Calculated properties

Crystal & Symmetry & System & experiment & Functional & Remark & Result \\
\hline
AgCuHgSiS$_4$ & Pc & - & - & r²SCAN & - & E$_f$ -0.5 eV atom⁻¹ \\
wolframite-type ScTaO4 & P2/c & - & - & NEVPT2 & - & E(⁴T_2) of Cr³⁺ 1.76 eV; E(⁴T_1(F)) of Cr³⁺ 2.77 eV \\
Ti$_2$MoPb & Fm$\bar{3}$m & - & - & r²SCAN & - & crystal density 9.42 g/cm³; energy above the convex hull of competing phases 132 meV per atom; E$_{coh}$ 4.48 eV atom⁻¹; N(E$_F$) 0.31 per eV per atom \\
TiPd3In & P4/mmm & (110) surface & - & r²SCAN & on (110), O next to Ti, H to Pd & H$_2$O dissociation barrier relative to the adsorbed molecule at the r2SCAN level 0.06 eV; H$_2$O dissociation TS energy (r2SCAN) -1.028 eV \\
TaPd$_6$Zn & P4/mmm & (001)-oriented surface & - & r²SCAN & - & γ$_{surf}$ 1.5 J/m2 \\
HfIr & P2$_1$/m & (110)-oriented surface & - & r²SCAN & - & γ$_{surf}$ 2.1 J/m2 \\
Pd$_4$Cu & I4/mmm & (107)-oriented surface & - & r²SCAN & - & electron work function 5.0 eV \\
Ta$_3$SiC & Cmcm & - & - & r²SCAN & - & weighted surface energy of the Wulff shape 2.22 J/m2; percentage of total facet area from the dominant form in the equilibrium morphology 66 %; ECS flatness 1.01; elongation of the equilibrium morphology 1.37; sphericity of the Wulff shape 0.86; formation energy of a 5-nanometer particle -0.404 eV atom⁻¹ \\
ordered Ga$_{0.875}$Al$_{0.125}$P & F$\bar{4}$3m & - & - & an optimally tuned hybrid (PBE-based) & - & tuned amount of Fock exchange in the short range 25.6 %; spread of the Wannier function used for tuning 3.27 Å² \\
MgXe$_7$I$_8$F$_{56}$ & C2/m & - & - & r2SCAN+rVV10 & - & crystal density 4.33 g/cm³; energy above the convex hull of competing phases 40 meV per atom; E$_{coh}$ 2.36 eV atom⁻¹ \\
ZnMnO3 & R-3 & - & - & r2SCAN+U+rVV10 & - & K$_0$ 199 GPa \\
Hf-Tc-Ga compound Hf2TcGa2 & Pbam, No. 55 & - & - & r²SCAN & - & shear modulus of elasticity 91 GPa; Young modulus 229 GPa \\
Cd$_2$GeAs$_4$ & Pnma & - & - & HSE & - & calculated band gap E$_g$ 0.7 eV \\
Cu$_8$Sn & I4/mmm & (110)-oriented surface & - & the study of adsorption in BEEF-vdW (on RPBE's structures) & - & BEEF-vdW ensemble spread of the H* binding energy 0.11 eV \\
Sr$_2$LuRuO$_6$ double perovskite & - & (11$\bar{1}$)-oriented surface & - & r²SCAN & - & γ$_{surf}$ 1.2 J/m2 \\
TaNiSi & Pnma & - & - & r²SCAN & - & crystal density 11.19 g/cm³; energy above the convex hull of competing phases -48 meV per atom; E$_{coh}$ 6.47 eV atom⁻¹; N(E$_F$) 0.53 per eV per atom \\
In$_2$GeSe$_2$ & P$\bar{3}$m1 & - & - & DD-RSH-CAM with spin-orbit coupling & - & calculated bandgap difference (lowest direct − fundamental, DD-RSH-CAM) 0.00 eV \\
Ce3Bi2S & Immm & (011) surface & - & r²SCAN & - & γ$_{surf}$ 0.8 J/m2 \\
HfGeTe$_4$ & Cmc2$_1$ & - & volume 29.03 Å³/atom (290 K, diffraction) & r2SCAN+rVV10 & - & V/N 30 A^3/atom \\
NbMoB & Cmcm & (101)-oriented surface & - & r²SCAN & - & electron work function 4.5 eV \\
Ag$_2$HgGeS$_4$ & Pc & pair: Ag Hg & - & PET-MAD, in a cluster expansion on structures that the potential relaxed and DFT didn't & - & order–disorder transition temperature from an MLIP-based cluster expansion 340 K; onset temperature of the fully disordered phase (ML-potential cluster expansion) 680 K; fraction of antisite defects at 1000 K (ML potential cluster expansion) 62.7 %; chemical ordering energy from a cluster expansion fitted to a machine-learning potential 11 meV per atom \\
LaY$_3$O$_6$ & Ia$\bar{3}$ & - & - & HSE & - & calculated band gap E$_g$ 5.5 eV \\
TiMnAs & P$\bar{6}$2m & (20$\bar{2}$1)-oriented surface & - & r2SCAN+rVV10 & - & γ$_{surf}$ 1.7 J/m2 \\
InGa$_2$As$_3$ & Cc & start: r²SCAN & - & GW (G0W0@r2SCAN) & - & calculated band gap E$_g$ 1.0 eV \\
tetragonal LaVO$_4$ & I4$_1$/amd & - & LaVO4 (I41/amd): bulk modulus 93 GPa (nanostructure, high-pressure XRD) & HSE & - & Heyd–Scuseria–Ernzerhof (HSE06) bulk modulus B 113 GPa; shear modulus calculated with the HSE06 hybrid functional 37 GPa; E (HSE06) 100 GPa \\
ErNiSn & Pnma & - & volume 19.88 Å³/atom (diffraction) & r²SCAN & - & V/N 20 A^3/atom \\
LaWN3 & R3c & - & - & G0W0@r2SCAN (with r2SCAN's spin-orbit coupling added) & - & calculated spin-orbit-corrected G0W0 minimum direct gap 2.04 eV; calculated E$_g$,dir − E$_g$ (G0W0+SOC) 0.24 eV \\
Y$_7$FeAl$_{24}$O$_{48}$ & C2 & - & - & r²SCAN & - & V/N 11 A^3/atom \\
Zn$_{11}$BeTi$_{24}$O$_{60}$ & Imm2 & - & - & r²SCAN & - & net spin moment 0.0 μB/atom \\
Ni2CrSe4 & Imma & - & - & r²SCAN & - & net spin moment 0.3 μB/atom \\
HoZr$_3$Ir$_2$ & Pmc2$_1$ & (010)-oriented surface & - & r²SCAN & - & γ$_{surf}$ 1.5 J/m2 \\
Ca4Ag3Zn & Pmm2 & (111) surface & - & r2SCAN+rVV10 & - & γ$_{surf}$ 0.8 J/m2 \\